Simulation summary

Calculations on LiGe10MoTe8Se4 in P3m1 with r2SCAN+rVV10 yield a largest atomic moment of 2.10 μB, a magnetisation of 0.06 T and a lead of parallel spins over the best other order of 2 meV per magnetic atom. Calculations on uranium zirconium nitride (U3ZrN4) in No. 65 with DFT (r2SCAN) yield a largest atomic moment of 1.68 μB, a magnetisation of 0.55 T, a size of the spin polarisation at Fermi level of 43 % and a lead of parallel spins over the best other order of 6 meV per magnetic atom. Calculations on silver iridium oxide (Ag2Ir3O9) in No. 197 with DFT (r2SCAN) (remark: the magnetic order is undecided) yield a largest atomic moment of 0.48 μB, a magnetisation of 0.00 T, a size of the spin polarisation at Fermi level of 0.00 % and a lead of parallel spins over the best other order of -7.3 meV per magnetic atom. With r2SCAN+U, we obtain for K2CuV2O6(O2) in No. 7 a largest atomic moment of 0.62 μB, a magnetisation of 0.00 T and a lead of parallel spins over the best other order of -4 meV per magnetic atom. With DFT (r2SCAN), we obtain for Co2TaAl intermetallic in No. 123 a largest atomic moment of 1.18 μB, a magnetisation of 0.45 T, a size of the spin polarisation at Fermi level of 90 % and a lead of parallel spins over the best other order of 64 meV per magnetic atom. When Co2TaAl (Fm-3m) is measured, the ordered moment is 0.75 μB (for Co) and the saturation moment per atom is 0.375 μB. Calculations on Na5Mo7Si4N18 in No. 156 with DFT (r2SCAN) (remark: the magnetic order is undecided) yield a largest atomic moment of 0.22 μB, a magnetisation of 0.04 T, a size of the spin polarisation at Fermi level of 27 % and a lead of parallel spins over the best other order of 0.0 meV per magnetic atom. With DFT (r2SCAN), we obtain for magnesium vanadium nitride (MgVN2) in No. 13 a largest atomic moment of 0.71 μB, a magnetisation of 0.00 T and a lead of parallel spins over the best other order of -29 meV per magnetic atom. Calculations on scandium cobalt arsenide (ScCo2As) in No. 225 with DFT (r2SCAN) yield a largest atomic moment of 1.24 μB, a magnetisation of 0.45 T, a size of the spin polarisation at Fermi level of 100 % and a lead of parallel spins over the best other order of 159 meV per magnetic atom. With r2SCAN+rVV10, we obtain for vanadium oxide (VO2) in No. 194 (remark: the magnetic order is undecided) a largest atomic moment of 0.61 μB, a magnetisation of 0.32 T, a size of the spin polarisation at Fermi level of 75 % and a lead of parallel spins over the best other order of 0.0 meV per magnetic atom. With r2SCAN+U, we obtain for V9SiO25 in No. 2 (remark: the magnetic order is undecided) a largest atomic moment of 0.66 μB, a magnetisation of 0.03 T and a lead of parallel spins over the best other order of 0.0 meV per magnetic atom. With DFT (r2SCAN), we obtain for sodium praseodymium ruthenium oxide (NaPr2RuO6) in No. 14 (remark: 4f moments left out) a largest atomic moment of 1.59 μB, a magnetisation of 0.00 T and a lead of parallel spins over the best other order of -10 meV per magnetic atom. Calculations on Ti14Nb5O4N17 in No. 156 with DFT (r2SCAN) (remark: the magnetic order is undecided) yield a largest atomic moment of 0.37 μB, a magnetisation of 0.04 T, a size of the spin polarisation at Fermi level of 4 % and a lead of parallel spins over the best other order of 0.0 meV per magnetic atom. Calculations on Fe2SiO4 in No. 62 with hybrid DFT (HSE06) yield a largest atomic moment of 3.49 μB, a magnetisation of 0.00 T and a lead of parallel spins over the best other order of -16 meV per magnetic atom. As measured, it has an ordered moment of 4.41 μB (single crystal, for Fe, single-crystal neutron diffraction). Calculations on Ti5CN3 in No. 166 with DFT (r2SCAN) (remark: the magnetic order is undecided) yield a largest atomic moment of 0.11 μB, a magnetisation of 0.04 T, a size of the spin polarisation at Fermi level of 3 % and a lead of parallel spins over the best other order of 2 meV per magnetic atom. Calculations on HfFe3Al2 intermetallic in No. 164 with DFT (r2SCAN) yield a largest atomic moment of 2.36 μB, a magnetisation of 0.00 T, a size of the spin polarisation at Fermi level of 0.00 % and a lead of parallel spins over the best other order of -29 meV per magnetic atom. Calculations on bismuth niobium oxide (BiNb2O6) in No. 62 with DFT (r2SCAN) (remark: the magnetic order is undecided) yield a largest atomic moment of 0.24 μB, a magnetisation of 0.10 T, a size of the spin polarisation at Fermi level of 100 % and a lead of parallel spins over the best other order of 1 meV per magnetic atom. With r2SCAN+U, we obtain for Ba7BiCu4Ir4O24 in P-1 a largest atomic moment of 1.11 μB, a magnetisation of 0.00 T and a lead of parallel spins over the best other order of -14 meV per magnetic atom. Calculations on nickel indium tin sulfide (Ni3InSnS2) in No. 166 with DFT (r2SCAN) (remark: the magnetic order is undecided) yield a largest atomic moment of 0.07 μB, a magnetisation of 0.03 T, a size of the spin polarisation at Fermi level of 8 % and a lead of parallel spins over the best other order of 0.0 meV per magnetic atom. Calculations on Co3PtN in Cmcm with DFT (r2SCAN) yield a largest atomic moment of 1.81 μB, a magnetisation of 0.00 T, a size of the spin polarisation at Fermi level of 0.00 % and a lead of parallel spins over the best other order of -42 meV per magnetic atom. With r2SCAN+U, we obtain for SrMnO3 in Pm-3m a largest atomic moment of 2.51 μB, a magnetisation of 0.00 T and a lead of parallel spins over the best other order of -75 meV per magnetic atom. In experiments on it, the ordered moment is 2.6 μB (for Mn, 77 K, neutron diffraction). With DFT (r2SCAN), we obtain for perovskite LaNiO3 in No. 167 a largest atomic moment of 0.98 μB, a magnetisation of 0.21 T, a size of the spin polarisation at Fermi level of 100 % and a lead of parallel spins over the best other order of 13 meV per magnetic atom. Calculations on Hf5MnGa3 intermetallic in No. 193 with DFT (r2SCAN) (remark: the magnetic order is undecided) yield a largest atomic moment of 0.55 μB, a magnetisation of 0.01 T, a size of the spin polarisation at Fermi level of 7 % and a lead of parallel spins over the best other order of 0.0 meV per magnetic atom. Calculations on HfMnAs in Pnma with DFT (r2SCAN) yield a largest atomic moment of 2.92 μB, a magnetisation of 0.00 T, a size of the spin polarisation at Fermi level of 0.00 % and a lead of parallel spins over the best other order of -15 meV per magnetic atom. Calculations on Na2Fe2Co5Ni3P6 in P-4m2 with DFT (r2SCAN) yield a largest atomic moment of 1.73 μB, a magnetisation of 0.00 T and a size of the spin polarisation at Fermi level of 0.00 %.